First-principles data

Hf3SnC2Sb (space group R3m)
functional: r2SCAN
bulk modulus: 58 GPa

CuSrSi (space group P63/mmc, no. 194)
functional: r2SCAN+rVV10
magnetization M: 0.00 μ_B/atom

PbTe (lead monotelluride) (space group P63/mmc, no. 194)
functional: r2SCAN
electronic dielectric permittivity εel (r2SCAN meta-GGA): 12.48
expt.: PbTe (Fm-3m): electronic permittivity = 32.8

KTa6Se8 (space group P-3)
functional: r2SCAN
bulk modulus: 89 GPa

CuIr2B (space group P63/mmc, no. 194), (10-11) face
functional: r2SCAN
γ_surf: 2.14 J m-2

LiNi12IrO14 (space group R-3), (3-1-24) surface, on: cation
functional: r2SCAN+U
energy change upon CO adsorption on a metal or metalloid ion: -3.33 eV
energy change upon H2O adsorption on a metal or metalloid ion: -1.20 eV
adsorption energy difference (CO minus H2O) at a metal or metalloid cation site: -2.13 eV

IrCu (space group P-3m1)
functional: r2SCAN
magnetization M: 0.00 μ_B/atom

MoW3C4 (space group Imm2, no. 44)
functional: r2SCAN
bulk modulus: 394 GPa

Ga4Cu3Se8 (space group I-4m2, no. 119), (001) face
functional: r2SCAN
remark: on the first side of (001), O next to Cu, H to Se
activation barrier Ea for H2O(ads) dissociation calculated with the r2SCAN functional: 1.33 eV
activation barrier Ea for dissociative adsorption of H2O(g) calculated with the r2SCAN functional: 0.76 eV
r2SCAN dissociative adsorption energy of H2O (adjacent fragments): 0.59 eV
TS energy for H2O bond scission calculated with the r2SCAN meta-GGA: 0.76 eV

Hf2ZrSe6 (space group P-31m)
functional: r2SCAN+D4
magnetization M: 0.00 μ_B/atom

spinel trihafnium tetranitride
functional: r2SCANh
formation energy per atom: -1.88 eV per atom

WTeSe (space group R3m, no. 160)
functional: r2SCAN+rVV10
formation energy per atom: -0.32 eV per atom

TlBiS2 (thallium bismuth disulfide) (space group R-3m, no. 166)
functional: r2SCAN+rVV10
cell volume per atom: 26.8 Å3/atom
expt.: volume = 26.59 Å³/atom (295 K, diffraction)

Ni3SiH (space group P4/mbm)
functional: r2SCAN
bulk modulus: 215 GPa

TcGe2 (space group C2/m, no. 12)
functional: r2SCAN
shear modulus of elasticity: 79 GPa
Young's modulus: 203 GPa

GaMg8Cu15Si8Se24S8 (space group P1, no. 1)
functional: r2SCANh
magnetization M: 0.00 μ_B/atom

Dy2O4 (space group C2/m, no. 12), (11-1) face
functional: r2SCAN
remark: 4f levels left out
IP: 5.56 eV

AlMn2CuO6 (space group C2/m, no. 12)
functional: r2SCAN+U
calculated lowest direct bandgap: 0.86 eV

AgCrSe2 (silver chromium diselenide) (space group R3m, no. 160), neutral vacancy on the silver sublattice
functional: r2SCAN+rVV10
change in net spin moment caused by a single vacancy: 0.04 μB

Ir2Sc5O12 (space group C2/m, no. 12)
functional: PBE0
cell volume per atom: 11.3 Å3/atom

double perovskite barium indium niobate
functional: r2SCAN
bulk modulus: 157 GPa

Mg2Ni3Pt (space group R-3m), neutral Mg vacancy
functional: r2SCAN
change in net spin moment caused by a single vacancy: 1.13 μB

Ir11Sc3CsSb2 (space group P4/mmm, no. 123)
functional: r2SCAN
formation energy per atom: -0.54 eV per atom

Ca2PI (space group R-3m, no. 166)
functional: HSE06
cell volume per atom: 29.9 Å3/atom
expt.: volume = 29.75 Å³/atom (diffraction)

SrZr3N4 (space group R-3m)
functional: r2SCAN
magnetization M: 0.00 μ_B/atom

InEuCl3 (space group Cmcm, no. 63)
functional: HSE06
calculated lowest direct bandgap: 2.32 eV

InBO3 (indium(III) borate) (space group P-31c, no. 163), (10-12) face
functional: r2SCAN
γ_surf: 0.99 J m-2

Rb2Te3 (space group Immm, no. 71)
functional: r2SCAN+rVV10
ρ: 4.71 g/cc
formation energy with respect to competing phases: -20 meV/atom
E_coh: 2.71 eV per atom

NaTl3Cr2V2Cl12 (space group P1)
functional: r2SCAN
formation energy per atom: -1.50 eV per atom

VO (vanadium(II) oxide) (space group Pmmn, no. 59)
functional: HSE06
cell volume per atom: 9.8 Å3/atom
expt.: VO (Fm-3m): volume = 8.74 Å³/atom (diffraction)

VCr5Mg6O24 (space group P21/m, no. 11)
functional: r2SCAN+U
remark: the magnetic order is undecided
largest atomic magnetic moment: 0.30 μB
net magnetization: 0.03 T
ferromagnetic stabilization energy relative to the lowest competing magnetic order: 0.0 meV per magnetic atom

MoTaN (space group P4/nmm, no. 129)
functional: r2SCAN
shear modulus of elasticity: 184 GPa
Young's modulus: 465 GPa